| Formula | Symmetry | Case | Functional | Remark | Result | measured |
|---|---|---|---|---|---|---|
| BeCd$_{2}$S$_{3}$ | P3m1, no. 156 | - | PBEsol | - | static relative permittivity 10 | - |
| RbKI2O6 | Pm | - | HSE06 | - | calculated band gap E$_{g}$ 4.0 eV | - |
| bromine monochloride | Cmcm, no. 63 | (100) in-plane biaxial strain of -1% | PBEsol+D4 | doubtful: it relaxed to a cell whose proportions differ from the given one's by over 8% | calculated min. direct gap 1.846 eV | - |
| BaCdF4 | Cmc21 | - | r2SCAN+D3(BJ) | doubtful: it includes the strain energy of another functional's geometry | ΔH$_{f}$ -3.3 eV atom⁻¹ | - |
| kesterite-type CZTS | - | - | PBEsol | - | frequency of the lowest Γ-point optical mode (negative values denote imaginary frequencies) 76.93 cm-1; mean κ$_{lat}$ (T = 300 K) 12.42 W/(m·K); lattice contribution to the thermal conductivity normal to the c axis at 300 K 12.37 W/(m·K); lattice thermal conductivity parallel to c (300 K) 12.51 W/(m·K); lattice thermal conductivity (κ$_{xx}$ + κ$_{yy}$ + κ$_{zz}$)/3 at 300 K with one isotope per element 12.67 W/(m·K) | thermal conductivity 5.1 W/(m K) (single crystal, 295 K, 3-omega method), thermal conductivity 4.72 W/(m K) (300 K) |
| Al$_{3}$Ge$_{2}$PdZr$_{3}$ | P-62m, no. 189 | - | PET-OMat-S (machine-learned potential) | without LO-TO splitting | highest phonon wavenumber at q = 0 (without LO–TO splitting) 326 cm-1 | - |
| NbPd2Sn | Fm-3m | - | r2SCAN | - | density of states within about 0.2 eV of the Fermi energy 0.601 states/eV per atom; Fermi-surface average of v$_{F}$ 4.174 10⁵ m/s | - |
| MoTa$_{4}$ | R-3m, no. 166 | uniaxial [11-20] strain of +2.25%, laterally clamped | PBEsol | without LO-TO splitting | highest phonon wavenumber at q = 0 (without LO–TO splitting) 201 cm-1 | - |
| HNSr | I4mm, no. 107 | - | r2SCAN | - | ΔH$_{f}$ -0.8 eV atom⁻¹ | - |
| CGaW$_{2}$ | P6$_{3}$/mmc, no. 194 | P = 3 GPa | MS-PBEl | - | density of states within about 0.2 eV of the Fermi energy 0.513 states/eV per atom | - |
| B2 NiMn | Pm-3m | +0.8% uniaxial strain along [110] | HSEsol | - | density of states within about 0.2 eV of the Fermi energy 0.130 states/eV per atom; spin polarization near the Fermi level 100 %; largest on-site spin moment 4.033 Bohr magnetons; strain-induced change in total energy 0.456 meV atom⁻¹; σ (uniaxial, tension positive) 1.720 GPa | - |
| Al$_{2}$BInN$_{4}$ | P-42m, no. 111 | P = 10 GPa | r2SCAN50 | - | calculated min. direct gap 6.540 eV | - |
| AuBO$_{2}$ | Cc, no. 9 | - | PBEsol | - | average electron effective mass 2.07 m_e | - |
| BaMgO$_{6}$SrTe | Cm, no. 8 | - | SevenNet-0 (machine-learned potential) | doubtful: the cell is unstable against strain in DFT | bulk modulus K 117 GPa | - |
| C$_{5}$Si$_{4}$Ti | P3m1, no. 156 | - | LDA | - | ΔH$_{f}$ -0.2 eV atom⁻¹ | - |
| HfN$_{4}$Nb$_{4}$Zr$_{3}$ | I4mm, no. 107 | - | MACE-MPA-0 (machine-learned potential) | without LO-TO splitting | highest phonon wavenumber at q = 0 (without LO–TO splitting) 519 cm-1 | - |
| CoS$_{4}$Sb | C2/m, no. 12 | - | rVV10 | - | shear modulus (VRH average) 27.46 GPa; E$_{Hill}$ 68.57 GPa; Voigt-Reuss-Hill Poisson ratio ν$_{VRH}$ 0.248 | - |
| Ti4RuPd | P4/mmm | -3% biaxial strain in the (001) plane | HSE06 | - | volume 15 Å3/atom | - |
| Cs2TeBr4I2 | C2/m | - | optB86b-vdW | - | harmonic average of the effective mass of holes over crystal directions 1.235 m_e | - |
| W6SiAs | Pm-3 | - | HSE06 | - | calculated band gap E$_{g}$ 0.0 eV | - |
| TaZnAl2 | P4/mmm | - | PBEsol | - | bulk modulus K 137 GPa | - |
| open-framework silicon (Si24) | Cmcm, no. 63 | uniaxially strained by +1.6% along [010] | GFN1-xTB (tight binding) | - | volume 24 Å3/atom | unstrained Si (Fd-3m): volume 20.02 Å³/atom (298 K, diffraction) |
| MoNbSeTe$_{3}$ | P3m1, no. 156 | (0001) in-plane biaxial strain of +1.5% | LDA | - | net magnetic moment μ 0.0 μB per atom | - |
| CGaMnTa | P-3m1, no. 164 | - | MACE-MPA-0 (machine-learned potential) | - | shear modulus (VRH average) 97.01 GPa; E$_{Hill}$ 244.4 GPa; elastic stiffness constant C$_{11}$ 319.6 GPa; elastic stiffness constant C$_{12}$ 120.2 GPa; elastic stiffness constant C$_{13}$ 108.6 GPa; elastic stiffness constant C$_{33}$ 231.4 GPa | - |